First-principles data

| formula | space group | system | functional | average volume per atom [Å³ per atom] | experimental value |
|---|---|---|---|---|---|
| trigonal C1 Ge1 Pb1 | P3m1 | - | DFT (PBEsol) | 19 | - |
| rhombohedral Al1 O3 Sc1 | R3c | -1.6% biaxial strain in the (0001) plane | DFT-LDA | 9 | unstrained Al1 O3 Sc1 (Pnma): volume = 9.30 Å³/atom (283 K, diffraction) |
| tetragonal O1 S1 Yb2 | P4/mmm | -2% biaxial strain in the (001) plane | DFT (PBEsol) | 17 | - |
| tetragonal Al5 Co2 Pt1 Ru2 | P4mm | +1.2% uniaxial strain along [001] | MACE-MPA-0 (machine-learned potential) | 13 | - |